Computed values

| crystal | symmetry | system | method | remark | result | experiment |
|---|---|---|---|---|---|---|
| ordered Sr0.5Ba0.5F2 | No. 166 | - | PBEsol | - | electron band mass 0.49 m_e | - |
| LaLiS2 | No. 164 | with the lattice vectors of LiYS2 | PBEsol | - | calculated bandgap energy 1.49 eV | - |
| As3Ga2In2Sb | No. 160 | - | r2SCAN | - | atomic volume 27.2 Å³/atom | - |
| rocksalt calcium oxide | - | ε_[110] = -1.6%, uniaxial | r2SCAN+D3(BJ) | - | atomic volume 13.5 Å³/atom | unstrained CaO (Fm-3m): volume = 13.92 Å³/atom (298 K, diffraction) |
| Ba2LiNS | No. 123 | - | r2SCAN | - | atomic volume 24.0 Å³/atom | - |
| AgAuIn2Zr8 | No. 12 | +2% equibiaxial strain in (001) | HISS+SOC | - | calculated bandgap energy 0.00 eV | - |
| BCCo4Sc2Si2 | No. 38 | - | AM05 | - | calculated bandgap energy 0.00 eV | - |
| AuCdI3 | No. 12 | - | r2SCAN+D3(BJ) | - | atomic volume 34.9 Å³/atom | - |
| HgPb3Se3Te | No. 160 | - | mBEEF | - | formation energy per atom -0.34 eV/atom | - |
| GeNbPd | No. 107 | - | SevenNet-l3i5 (machine-learned potential) | doubtful: it relaxed to a cell whose proportions differ from the given one's by over 8%; without LO-TO splitting | highest phonon wavenumber at q = 0 (without LO–TO splitting) 244 1/cm | - |
| B2IrLaRu | No. 119 | - | LDA | - | atomic volume 15.1 Å³/atom | - |
| C5Ta6 | No. 12 | - | MACE-MPA-0 (machine-learned potential) | - | lowest optical-branch frequency at the BZ center (negative for an imaginary mode) 103.1 1/cm | - |
| Al5InN6 | No. 157 | - | PET-OMAD-S (machine-learned potential) | - | Hill shear modulus 103.5 GPa; Young's modulus E in the Hill approximation 261.9 GPa; elastic stiffness constant C11 338.1 GPa; elastic stiffness constant C12 125.3 GPa; elastic stiffness constant C13 102.4 GPa; elastic stiffness constant C33 336.9 GPa | - |
| GeP2Sr | No. 122 | - | HSE06 | - | atomic volume 24.3 Å³/atom | - |
| Al2As3In2N | No. 115 | - | BEEF-vdW | - | lowest optical-branch frequency at the BZ center (negative for an imaginary mode) 58.99 1/cm | - |
| Ag2CaGe2 | No. 139 | ε_[110] = -1%, uniaxial | PBEsol | without LO-TO splitting | highest phonon wavenumber at q = 0 (without LO–TO splitting) 262 1/cm | - |